DFT results

ScAlP2 [P3m1] by PET-OMat-S (machine-learned potential) -> formation enthalpy -0.74 eV atom⁻¹
GeIn4La3 [I4/mcm], +1.5% biaxial strain in the (110) plane by PBE+D3(BJ) -> electronic density of states near the Fermi level (within about 0.4 eV) 0.566 states/eV per atom
phenacite-type Ge3N4 by GGA-PBEsol -> V/N 12.4 Å3/atom
C6Hf3NbTa2 [C2/m], -1% biaxial strain in the (001) plane by PET-MAD-S 1.6 (machine-learned potential) -> strain energy Es 3.344 meV per atom, half-trace of the in-plane stress tensor (compression negative) -4.592 GPa
ordered MoS0.5SeTe0.5 [Pm], -1% uniaxial strain along [010] by GW (G0W0 from PBE) -> computed minimum direct energy gap 1.397 eV
CHf2N3Ti2 [Pmm2], +3% biaxial strain in the (010) plane by GGA-PBE -> V/N 11.4 Å3/atom
CuO3Sn [R-3] by MACE-MPA-0 (machine-learned potential) -> V/N 11.7 Å3/atom
rhombohedral BiFeO3 by GGA-PBE -> a 5.619 angstrom, c-axis length 14.01 angstrom, volumetric mass density 8.134 g/cm3, mean NN distance 2.026 angstrom, minimum first-shell distance around Bi 2.309 angstrom, distance from Bi to its farthest first-shell neighbor 2.489 angstrom; vs experiment: a = 5.58, c = 13.9 Å (rhombohedral R3c perovskite, 298 K, hexagonal axes), density 8.4 g/cm³
BiLi2NbO6 [R3] by SevenNet-0 (machine-learned potential) -> C44 12.40 GPa, Poisson's ratio νH in the Hill approximation 0.337, longitudinal wave velocity of the polycrystalline aggregate 4.154 km/s, transverse elastic wave velocity in the polycrystal 2.058 km/s, Debye temperature from elastic constants 297.3 K
AlCo2W [Fm-3m], spins alternating (111) planes by GGA-PBEsol -> volumetric mass density 11.09 g/cm3, mean NN distance 2.519 angstrom
AlCuMoW [F-43m] by GGA-PBE -> lowest zone-center optical phonon frequency (negative if imaginary) 158.6 cm⁻¹
Y3Sc2Al2N7 [R3m] by GGA-PBE -> formation enthalpy -1.47 eV atom⁻¹
O2SnZn [P4mm], at 0.5 GPa by HSE06@PBE -> computed minimum direct energy gap 2.348 eV
TaRe2Mo2P5 [Amm2] by rSCAN -> electronic density of states near the Fermi level (within about 0.2 eV) 0.476 states/eV per atom
ordered HfS0.5Se1.5 [P3m1], -2% biaxial strain in the (0001) plane by PBE+D3(BJ) -> strain energy Es 9.219 meV per atom, half-trace of the in-plane stress tensor (compression negative) -2.954 GPa
Al3La2O9Y [P4/mmm], +1.5% biaxial strain in the (001) plane, other dimensions held by GGA-PBEsol (remark: doubtful) -> harmonic mean of the directional hole effective masses 0.909 mₑ
wurtzite CdTe, -0.5% uniaxial strain along [0001] by MACE-MPA-0+D3(BJ) (machine-learned potential) -> V/N 35.1 Å3/atom; vs experiment: unstrained CdTe (F-43m): volume 34.01 Å³/atom (diffraction)
3R-S2W [R3m] by SevenNet-l3i5+D3(BJ) (machine-learned potential) -> Hill shear modulus 32.97 GPa, isotropic Young's modulus in the Voigt–Reuss–Hill (VRH) scheme 84.49 GPa, energy relative to the 2H phase -3.06 meV per atom, Poisson's ratio νH in the Hill approximation 0.281; vs experiment: S2W (P63/mmc): Young's modulus 302.4 GPa (monolayer)
La2O6RuV [P4/mmm], at 7.5 GPa by SevenNet-l3i5 (machine-learned potential) -> V/N 12.1 Å3/atom
O4TeZr [Cmmm] by GGA-PBE -> V/N 13.7 Å3/atom
C5Ta3W2 [C2/m], -4.5% biaxial strain in the (001) plane, other dimensions held by PET-OMat-S (machine-learned potential) -> strain energy Es 121.0 meV per atom, half-trace of the in-plane stress tensor (compression negative) -44.88 GPa
ordered AgSn0.5Si0.5 [Pmn2_1] by rev-vdW-DF2 -> computed bandgap 0.00 eV
ordered Sn0.25Si0.75 [C2] by GFN1-xTB (tight binding) -> V/N 20.5 Å3/atom
half-Heusler BiPtY by PET-OMat-S (machine-learned potential) (remark: without LO-TO splitting) -> highest optical phonon frequency at Γ 153 cm⁻¹
Cl2Mn [C2/m], +2.4% biaxial strain in the (001) plane, other dimensions held by DFT-LDA -> total magnetic moment per atom 0.00 μB per atom
Mg4O7Te [F-43m] by GGA-PBEsol -> electron band mass 0.29 mₑ
RbNa5S6 [Amm2], +3% biaxial strain in the (010) plane, other dimensions held by WC -> electron band mass 0.39 mₑ
CoCl2, sheet, +1.5% uniaxial strain along a shortest lattice vector, other dimensions held by GGA-PBEsol -> lowest zone-center optical phonon frequency (negative if imaginary) 154.9 cm⁻¹
Br2NbP2Sb [P-6m2] by DFT-LDA -> formation enthalpy -0.19 eV atom⁻¹
AsGaPTl [Pmm2], on the lattice of InGaPAs by PET-OMat-S (machine-learned potential) -> bulk elastic modulus 62 GPa
NbMoRu6 [P4/mmm], +1% biaxial strain in the (001) plane by PET-OMat-S (machine-learned potential) -> V/N 14.7 Å3/atom
ordered LiCd0.5Zn0.5F3 [R3], -0.5% biaxial strain in the (11-20) plane by GGA-PBEsol -> strain energy Es 0.203 meV per atom, half-trace of the in-plane stress tensor (compression negative) -0.457 GPa